Computed values

With r²SCAN, we obtain for orthorhombic hafnium vanadium silicide HfVSi2 (space group Pbam, No. 55) a formation energy from the elements of -0.67 eV/atom.
Calculations on triclinic TlMg7RhSn15O40(001) (space group P1, No. 1) with r²SCAN (remark: may be polar) yield a surface energy σ of 1.11 J/m².
With r²SCAN, we obtain for orthorhombic potassium titanium nitride KTi2N3 (space group Cmc21, No. 36) a calculated density of 3.35 g/cc and a cohesive energy of 5.50 eV/atom.
Calculations on anti-CdI2-type Ti2O (space group P-3m1) with r²SCAN yield an atomic volume of 12.1 Å3/atom.
Calculations on tetragonal silver telluride Ag12Te (space group P4/nmm, No. 129) with a learned potential, on slabs that it relaxed and DFT didn't yield an area-weighted surface energy of the Wulff shape (MLIP-relaxed slabs, no DFT relaxation) of 0.90 J/m², an area fraction of the dominant facet family in the Wulff shape (MLIP-relaxed slabs, no DFT relaxation) of 32 %, a flatness of the Wulff construction from slabs optimized with a machine-learned interatomic potential and not with DFT of 1.58, an elongation of the Wulff construction from slabs optimized with a machine learning interatomic potential but not with DFT of 1 and a Wulff particle sphericity Ψ (surface slabs relaxed by a machine-learning force field, not DFT) of 0.92.
With r²SCAN+rVV10, we obtain for orthorhombic strontium scandium sulfide SrSc2S4 (space group Cmcm, No. 63) a B0 of 77 GPa.
With a hybrid's calculation of manganese's light (HSE06 ΔSCF on r²SCAN+U's structure, scaled to measurement), we obtain for orthorhombic K3Sr2Ca2Bi3F20 (space group Cmmm, No. 65) an Eem(Mn²⁺) of 2.13 eV.
Calculations on cubic Pa-Co-Ga compound PaCo2Ga (space group Fm-3m, No. 225) with r²SCAN yield a maximum magnetic moment on an individual atom of 1.31 μB, a μ_0M_s of 0.38 T, an absolute spin polarisation at the Fermi level of 68 % and an energy of the lowest non-ferromagnetic order relative to the ferromagnetic state of 130 meV per magnetic atom.
With r²SCAN, we obtain for rhombohedral La-Mn-Ni compound La2Mn2Ni15 (space group R-3m, No. 166) a magnetic moment per atom of 0.78 Bohr magnetons per atom.
Calculations on trigonal potassium sodium rhodium fluoride KNa11Rh6F36 (space group P321, No. 150) with HSE06 yield a calculated electronic band gap of 2.21 eV.
Calculations on rhombohedral rubidium hafnium nitride RbHf4N5 (space group R-3m, No. 166) with r²SCAN yield an elongation of the Wulff polyhedron of 1, a Wulff shape flatness of 3.72, a Wulff area ratio A_{hkl}/A_total for the dominant form of 65 %, an area-averaged γ of the equilibrium crystal shape (ECS) of 0.90 J/m², an energy of formation of a 5 nm nanocrystal of -1.550 eV/atom and an ECS sphericity of 0.68.
Calculations on tetragonal PdSe (palladium monoselenide) (space group P42/m, No. 84) with r²SCAN yield a modulus of rigidity (G) of 25 GPa and a modulus of elasticity of 69 GPa.
With HSE06+D3, we obtain for BiTi6S13Cl (space group R-3) a formation energy from the elements of -1.25 eV/atom.
Calculations on BaAg(SO4)2 (space group C2/m) with r²SCAN yield a calculated density of 4.01 g/cc, a signed distance to the hull of all other phases (positive above) of 43 meV per atom and a cohesive energy of 4.48 eV/atom.
Calculations on orthorhombic ordered Ta0.5Nb0.5(201) (space group Cmmm, No. 65) with r²SCAN yield a surface energy σ of 2.59 J/m².
Calculations on monoclinic sodium zinc nickel oxide Na2ZnNiO4 (space group C2/c, No. 15) with HSE06 yield a calculated smallest direct band-gap energy Eg,dir of 2.49 eV.